Task: estimate the r2SCAN result for Cs2LiAlCl6 [Fm-3m] (at 1 GPa).
Answer: unit-cell parameter a 9.976 Å, D_calc 3.428 g/cm^3, average nearest-neighbour interatomic distance 2.613 Å, minimum first-shell coordination distance d_min of Li 2.642 Å, maximum first-shell bond length around lithium 2.642 Å and relative volume variation -3.541 %

Q: What does PBEsol give for tetragonal RbLiS (rubidium lithium sulfide) [P4/nmm, tetragonal]?
A: The unit-cell parameter a is 4.366 Å, the cell parameter along the c axis is 7.194 Å, the D_calc is 3.014 g/cm^3 and the average nearest-neighbour interatomic distance is 2.777 Å.
Measurements on RbLiS (P4/nmm) find a = 4.424, c = 7.255 Å (diffraction).

Q: What does r2SCAN give for cubic Ag7Al intermetallic [Fm-3m, cubic]?
A: The unit-cell parameter a is 8.162 Å, the D_calc is 9.553 g/cm^3 and the average nearest-neighbour interatomic distance is 2.886 Å.

Q: What does PBEsol give for tetragonal Ta5Rh intermetallic [P4/mmm, tetragonal]?
A: The unit-cell parameter a is 3.240 Å, the cell parameter along the c axis is 9.679 Å, the D_calc is 16.47 g/cm^3 and the average nearest-neighbour interatomic distance is 2.793 Å.

Q: What does r2SCAN give for trigonal In3NPAs [P3m1, trigonal] (P = 2 GPa)?
A: The unit-cell parameter a is 3.967 Å, the cell parameter along the c axis is 9.870 Å, the D_calc is 5.731 g/cm^3, the average nearest-neighbour interatomic distance is 2.360 Å, the minimum first-shell coordination distance d_min of As is 2.545 Å and the maximum first-shell bond length around arsenic is 2.593 Å.

Task: estimate the r2SCAN result for orthorhombic ordered Cd0.5Hg0.5S [Pmc21, orthorhombic].
Answer: unit-cell parameter a 4.182 Å, lattice parameter b 7.225 Å, cell parameter along the c axis 6.809 Å, D_calc 6.087 g/cm^3 and average nearest-neighbour interatomic distance 2.549 Å

Q: What does r2SCAN give for tetragonal Sn3Ge2C [I-4m2, tetragonal]?
A: The unit-cell parameter a is 4.070 Å, the cell parameter along the c axis is 17.43 Å, the D_calc is 5.905 g/cm^3, the average nearest-neighbour interatomic distance is 2.463 Å, the minimum first-shell coordination distance d_min of Sn is 2.336 Å and the maximum first-shell bond length around tin is 2.595 Å.

Q: What does r2SCAN give for orthorhombic CdBeSSe [Pmn21, orthorhombic] (+0.8% (001) biaxial strain)?
A: The unit-cell parameter a is 3.883 Å, the lattice parameter b is 6.914 Å, the cell parameter along the c axis is 6.284 Å, the D_calc is 4.576 g/cm^3, the average nearest-neighbour interatomic distance is 2.245 Å and the minimum first-shell coordination distance d_min of Be is 2.081 Å.

Task: estimate the r2SCAN result for hexagonal ordered Si0.5Sn0.5 [P-6m2, hexagonal] (+2% (0001) biaxial strain).
Answer: unit-cell parameter a 4.317 Å, cell parameter along the c axis 6.954 Å, D_calc 4.344 g/cm^3, average nearest-neighbour interatomic distance 2.508 Å, minimum first-shell coordination distance d_min of Si 2.377 Å and maximum first-shell bond length around silicon 2.638 Å

Q: What does r2SCAN+rVV10 give for trigonal ordered Hf0.75Zr0.25Se2 [P-3m1, trigonal]?
A: The unit-cell parameter a is 3.762 Å, the cell parameter along the c axis is 24.80 Å, the D_calc is 6.876 g/cm^3, the average nearest-neighbour interatomic distance is 2.675 Å, the minimum first-shell coordination distance d_min of Hf is 2.671 Å and the maximum first-shell bond length around hafnium is 2.671 Å.

Q: What does r2SCAN give for triclinic Ge3Se4O2 [P1, triclinic]?
A: The unit-cell parameter a is 5.947 Å, the lattice parameter b is 6.019 Å, the cell parameter along the c axis is 6.756 Å, the D_calc is 4.488 g/cm^3, the average nearest-neighbour interatomic distance is 2.040 Å and the minimum first-shell coordination distance d_min of Ge is 1.770 Å.

Task: estimate the r2SCAN result for tetragonal Ti4NiPd intermetallic [P4/mmm, tetragonal].
Answer: unit-cell parameter a 3.041 Å, cell parameter along the c axis 9.858 Å, D_calc 6.496 g/cm^3, average nearest-neighbour interatomic distance 2.672 Å and Pd–neighbour distance averaged over the 14 closest atoms 2.920 Å

Task: estimate the r2SCAN result for HgMg3Te4 [Amm2].
Answer: unit-cell parameter a 4.607 Å, lattice parameter b 9.182 Å, cell parameter along the c axis 12.93 Å, D_calc 4.758 g/cm^3, average nearest-neighbour interatomic distance 2.803 Å and Te–neighbour distance averaged over the 4 closest atoms 2.811 Å

Task: estimate the r2SCAN result for orthorhombic CaLaNi2Si4 (calcium lanthanum nickel silicide) [Amm2, orthorhombic] (P = 2 GPa).
Answer: unit-cell parameter a 3.988 Å, lattice parameter b 4.125 Å, cell parameter along the c axis 16.61 Å, D_calc 4.970 g/cm^3, average nearest-neighbour interatomic distance 2.499 Å and minimum first-shell coordination distance d_min of Si 2.272 Å

Q: What does r2SCAN give for hexagonal BaGa2Sn3 intermetallic [P6/mmm, hexagonal]?
A: The unit-cell parameter a is 6.461 Å, the cell parameter along the c axis is 4.687 Å, the D_calc is 6.203 g/cm^3 and the average nearest-neighbour interatomic distance is 3.118 Å.

Task: estimate the HSE06 result for trigonal MgZrTeO6 [P312, trigonal].
Answer: unit-cell parameter a 5.258 Å, cell parameter along the c axis 4.533 Å, D_calc 5.188 g/cm^3, average nearest-neighbour interatomic distance 1.974 Å, minimum first-shell coordination distance d_min of Mg 2.213 Å and maximum first-shell bond length around magnesium 2.213 Å

Task: estimate the PBEsol result for orthorhombic ScHfZr2 intermetallic [Cmmm, orthorhombic].
Answer: unit-cell parameter a 6.321 Å, lattice parameter b 8.917 Å, cell parameter along the c axis 3.139 Å, D_calc 7.618 g/cm^3 and average nearest-neighbour interatomic distance 3.139 Å

Q: What does HSE06+D3 give for gray Se (uniaxial strain ε = +0.75% along [1-100])?
A: The unit-cell parameter a is 4.595 Å, the cell parameter along the c axis is 4.897 Å, the D_calc is 4.417 g/cm^3, the average nearest-neighbour interatomic distance is 2.349 Å, the minimum first-shell coordination distance d_min of Se is 2.349 Å and the maximum first-shell bond length around selenium is 2.349 Å.
Measurements on unstrained Se (P3121) find a = 4.366, c = 4.954 Å (powder, X-ray diffraction reference card). Measurements on unstrained Se (grey, P3121) find a density of 4.8 g/cm³ (298 K).

Task: estimate the r2SCAN result for La2Ir2Pd [C2/m].
Answer: unit-cell parameter a 9.606 Å, lattice parameter b 5.608 Å, cell parameter along the c axis 4.639 Å, D_calc 11.67 g/cm^3, average nearest-neighbour interatomic distance 2.777 Å and Pd–neighbour distance averaged over the 4 closest atoms 2.743 Å

Q: What does r2SCAN give for Ca2Co4B4ON [Cmmm] (+2.4% uniaxial strain along [100])?
A: The unit-cell parameter a is 4.996 Å, the lattice parameter b is 10.24 Å, the cell parameter along the c axis is 4.866 Å, the D_calc is 5.190 g/cm^3, the average nearest-neighbour interatomic distance is 1.828 Å and the minimum first-shell coordination distance d_min of O is 1.559 Å.

Q: What does HSE06 give for CdSbP [C2] (+0.5% uniaxial strain along [100])?
A: The unit-cell parameter a is 4.795 Å, the lattice parameter b is 11.56 Å, the cell parameter along the c axis is 6.262 Å, the D_calc is 5.441 g/cm^3, the average nearest-neighbour interatomic distance is 2.466 Å and the minimum first-shell coordination distance d_min of Cd is 2.659 Å.

Q: What does r2SCAN give for Cu3Au-type Ni3Sn?
A: The unit-cell parameter a is 3.688 Å, the D_calc is 9.757 g/cm^3, the average nearest-neighbour interatomic distance is 2.608 Å, the minimum first-shell coordination distance d_min of Ni is 2.608 Å and the maximum first-shell bond length around nickel is 2.608 Å.
Experiment gives it a = 3.734 Å (single crystal, single-crystal X-ray diffraction).

Task: estimate the r2SCAN result for Sc3Ru2Ni [Cmmm].
Answer: unit-cell parameter a 4.487 Å, lattice parameter b 13.38 Å, cell parameter along the c axis 3.206 Å, D_calc 6.827 g/cm^3 and average nearest-neighbour interatomic distance 2.739 Å

Task: estimate the HSE06 result for rhombohedral Ba2LaRuO6 (barium lanthanum ruthenium oxide) [R-3, rhombohedral] (uniaxial strain ε = +2% along [0001]) (remark: not the ground state).
Answer: unit-cell parameter a 6.019 Å, cell parameter along the c axis 14.93 Å, D_calc 6.493 g/cm^3, average nearest-neighbour interatomic distance 2.154 Å, minimum first-shell coordination distance d_min of La 2.354 Å and maximum first-shell bond length around lanthanum 2.354 Å